DFT results

At the r2SCANh level, Zn3TeS2 (Cc) (remark: without LO-TO splitting) shows a highest-frequency Γ mode without LO–TO splitting of 317 cm^-1. According to DFT (PBEsol), AlTi4N3(10-10) (P63/mmc) has a vacuum work function of 3.56 eV. According to HSE06 hybrid DFT, KLiBa2Ir2O9 (P63/mmc) has a ν of the strongest IR band at the HSE06 level of 721 cm^-1, a band strength A of the most intense infrared absorption with the HSE06 hybrid functional of 1910 km/mol per formula unit, a summed intensity of all IR-active modes per unit volume with the HSE06 hybrid functional of 46.51 km/mol per Å³, a strongest IR line intensity normalized to the sum of all IR intensities, calculated with HSE06 of 20 % and an ω_max(Γ) in HSE06 without LO-TO splitting of 807 cm^-1. At the r2SCAN+rVV10 level, As2O2S (P21/c) shows an elastic shear modulus of 8 GPa and a tensile modulus of 21 GPa. At the r2SCAN meta-GGA level, the (105) surface of Mg5ZnSn6Sb12 (I-4) shows a surface energy γ of 0.53 J/m2. At the HSE06 hybrid DFT level, AgAsS (Pnma) shows a theoretical band gap of 0.60 eV. At the r2SCAN+rVV10 level, TlCuSe4 (P21/c) shows an elastic shear modulus of 13 GPa and a tensile modulus of 34 GPa. At the Boltzmann equation in r2SCAN level, CdInSbTe (R3m) (temperature: 300) shows an average κ_L at room temperature (BTE, r2SCAN) of 6.00 W m-1 K-1, a lowest directional κ_L at room temperature (r2SCAN, phonon BTE) of 5.87 W m-1 K-1, a max/min LTC anisotropy at room temperature (DFT-r2SCAN + BTE) of 1.03, a mean fractional phonon linewidth ⟨Γ/ω⟩ at room temperature from r²SCAN of 1.6 % and a wave-like tunneling fraction of the lattice thermal conductivity at room temperature from the Boltzmann transport equation with r2SCAN of 0.97 %. According to r2SCAN+rVV10, Ba3O (P63/mcm) has a Drude plasma frequency for E ∥ a of 1.99 eV, a b-axis plasma frequency of 1.99 eV, a ħω_p,c of 2.59 eV and a maximum directional plasma frequency ω_p,max of 2.59 eV. According to HSE06 hybrid DFT, Cu2ZnSiSe2S2 (C2) has a theoretical band gap of 2.06 eV. According to r2SCAN+U, Ag2NiPdO4 (P2/m) has a heat of formation of -0.70 eV/atom. According to r2SCAN meta-GGA, MgIn2SnN4 (Pmn21) has a B_0 of 136 GPa. According to HSE06 hybrid DFT, Ag2MgSnSe4 (I-4) has a theoretical band gap of 1.30 eV. According to r2SCAN meta-GGA, GdAgTi2O6 (Cmc21) has an elastic shear modulus of 61 GPa and a tensile modulus of 158 GPa. According to r2SCAN+rVV10, molybdenum ditelluride (P63/mmc) has a phononic thermal conductivity κ_ph parallel to the crystallographic a axis at room temperature from the BTE at the r2SCAN level of 26.17 W m-1 K-1, a κ_ph(300 K) parallel to b from the Peierls–Boltzmann equation at the r²SCAN level of 26.17 W m-1 K-1, a lattice thermal conductivity κ_L in the c direction at room temperature from the phonon BTE with the r2SCAN functional of 2.42 W m-1 K-1, a Λ_50 at room temperature (phonon BTE, r2SCAN) of 99.4 nm, an isotopically pure average lattice thermal conductivity at room temperature (r2SCAN, BTE) of 19.52 W m-1 K-1 and a Γ_4ph/Γ_total of heat-carrying phonons at room temperature (r2SCAN, BTE) of 3.0 %. When it is measured, the thermal conductivity is 19 W/(m K) (single crystal, in the basal plane, 300 K, beam-offset TDTR) and the thermal conductivity is 2.5 W/(m K) (single crystal, along c, 300 K, TDTR). At the HSE06 hybrid DFT level, SrMn3O4 (P2/m) shows a theoretical band gap of 2.16 eV. According to ensemble Monte Carlo (on r2SCAN's valleys corrected by HSE06), Zn4TeSe3 (P-43m) has an average electron transit velocity for the first 50 nm traveled in a 100 kV/cm field of 3.21 10⁷ cm/s and an electron drift velocity at 100 kV/cm of 0.88 10⁷ cm/s. At the r2SCAN meta-GGA level, In16O17(010) (Cm) shows a surface energy γ of 1.55 J/m2. According to Boltzmann equation in PET-OMat, on a structure that the potential relaxed and DFT didn't, AgCu3FeTiTa2O12 (P-1) (temperature: 300) has an off-diagonal share of the lattice thermal conductivity at room temperature in an MLIP-based BTE calculation of 18.59 %, a 4ph share of the total scattering rate of heat-carrying phonons at room temperature (phonon BTE with an ML potential) of 11.7 %, a thermal-conductivity-weighted median phonon mean free path at room temperature from the BTE with a machine-learning interatomic potential of 6.3 nm, a 300 K lattice thermal conductivity (LTC) along a from the Peierls–Boltzmann equation using a machine-learned potential of 3.83 W m-1 K-1, a BTE-calculated LTC along the b axis at room temperature using a machine-learning force field (MLFF) of 3.43 W m-1 K-1 and a κ_L along c at room temperature (MLIP-BTE) of 3.66 W m-1 K-1. At the r2SCAN+U+rVV10 level, FeSb2O(CO2)F11 (P1) shows a mass density of 3.76 g/cm3 and a ΔE vs. competing phases of 25 meV per atom. According to r2SCAN+U, GaCrVO4Br (C2/m) has a heat of formation of -2.08 eV/atom. According to r2SCANh, UWO6 (R-3) (remark: without LO-TO splitting) has a highest-frequency Γ mode without LO–TO splitting of 981 cm^-1. According to r2SCAN meta-GGA, AlC2P (I-42d) has a mass density of 3.24 g/cm3, a ΔE vs. competing phases of 230 meV per atom and an atomisation energy per atom of 5.69 eV/atom. At the r2SCAN meta-GGA level, Li3Mn3Sn2 (P-3m1) shows a highest magnetic moment on any atom of 4.07 μB, a magnetisation μ_0M of 0.00 T, an abs(P(E_F)) of 0.00 % and an energy advantage of parallel spin alignment over the best alternative arrangement of -76 meV per magnetic atom.